Calculated properties

1. chalcopyrite MgSiP2: DFT (PBEsol) (remark: without LO-TO splitting) highest optical phonon frequency at Γ 480 cm^-1
2. molybdenum sulfide (MoS2), 2D sheet, uniaxially strained by +2% along a shortest lattice vector: PET-OMAD-S (machine-learned potential) (remark: without LO-TO splitting) highest optical phonon frequency at Γ 458 cm^-1
3. rhombohedral ordered In0.5Ga0.5Se [R3m], biaxial ε∥ = +3%, (0001) plane: PBE+D3(BJ) (remark: without LO-TO splitting) highest optical phonon frequency at Γ 250 cm^-1
4. wurtzite CdO: BLYP+D3(BJ) (remark: without LO-TO splitting) highest optical phonon frequency at Γ 448 cm^-1 [measured: CdO (rocksalt, Fm-3m): highest zone-centre phonon = 262 cm⁻¹ (infrared measurements)]
5. Sc2B3N5 [C2]: PET-MAD-S 1.6 (machine-learned potential) (remark: without LO-TO splitting) highest optical phonon frequency at Γ 1223 cm^-1
6. cubic barium yttrium niobium oxide (Ba2YNbO6) [Fm-3m]: DFT (PBE) (remark: without LO-TO splitting) highest optical phonon frequency at Γ 778 cm^-1 [measured: highest zone-centre phonon = 806 cm⁻¹ (powder, Raman)]
7. rhombohedral ordered GaTe0.5S0.5 [R-3m]: PET-OMat-S (machine-learned potential) (remark: without LO-TO splitting) highest optical phonon frequency at Γ 142 cm^-1
8. wurtzite InAs [P6_3mc], biaxial ε∥ = +1%, (11-20) plane: PBE+D3 (remark: without LO-TO splitting) highest optical phonon frequency at Γ 206 cm^-1 [measured: InAs (P63mc): highest zone-centre phonon = 217.2 cm⁻¹ (nanostructure, 78 K, Raman scattering)]
9. InCuAl2O4 [P-6m2]: DFT (PBE) (remark: without LO-TO splitting) highest optical phonon frequency at Γ 761 cm^-1
10. orthorhombic ordered Sr0.5Ca0.5ZrO3 [Imm2]: SevenNet-0+D3(BJ) (machine-learned potential) (remark: without LO-TO splitting) highest optical phonon frequency at Γ 769 cm^-1
11. hexagonal ordered Ta0.5Nb0.5WS2Se2 [P-6m2]: GFN1-xTB (tight binding) (remark: without LO-TO splitting) highest optical phonon frequency at Γ 358 cm^-1
12. tetragonal Al3PAs2 [I-4m2], [001] axis strained uniaxially by +2.4%: DFT (PBE) (remark: without LO-TO splitting) highest optical phonon frequency at Γ 416 cm^-1